First-principles data

Formula; Symmetry; Case; Functional; Modulus of elasticity in shear [GPa]; E [GPa]; experiment
Ti5Al2C3 MAX phase; -; -; DFT-r2SCAN; 132; 309; -
Zr3GeN; Cmcm; -; DFT-r2SCAN; 97; 243; -
rock-salt TaC; Fm-3m; -; r2SCAN+rVV10; 236; 576; shear modulus 220 GPa (B1, 300 K), Young's modulus 560 GPa
MgGa2SnN4; Pmn21; -; r2SCAN+rVV10; 84; 216; -
Tm6Fe2Cd; #71; -; DFT-r2SCAN; 27; 70; -
HfCdZn4; F-43m; no spin; DFT-r2SCAN; 22.6; 63.2; -
ScZrN2; P4/mmm; -; DFT-r2SCAN; 180; 432; -
rosiaite (PbSb2O6); -; -; DFT-r2SCAN; 48; 124; -
Y12Mn5C15; P-62m; -; DFT-r2SCAN; 75; 185; -
Cu3Sn; #194; -; DFT-r2SCAN; 45; 119; "Cu3Sn (Pmmn): shear modulus 46.7 GPa (ultrasonic pulse-echo); Cu3Sn (ε): Young's modulus 133 GPa"
Ti2CN; #166; -; DFT-r2SCAN; 208; 501; Ti2CN (alloy, Fm-3m): Young's modulus 430 GPa (sound velocity)
WC-type NbN; -; -; DFT-r2SCAN; 226; 553; "NbN (hexagonal epsilon-NbN, P63/mmc): shear modulus 200.5 GPa (ceramic, 300 K, ultrasonic interferometry); NbN (hexagonal): Young's modulus 480 GPa"
Ta2Ga; I4/mcm; -; DFT-r2SCAN; 131; 324; -
YAl2Si2; #164; -; DFT-r2SCAN; 46; 117; -
Er2OsAl3; #194; -; DFT-r2SCAN; 74; 183; -
Nb2CP; #194; -; DFT-PBEsol; 152; 378; -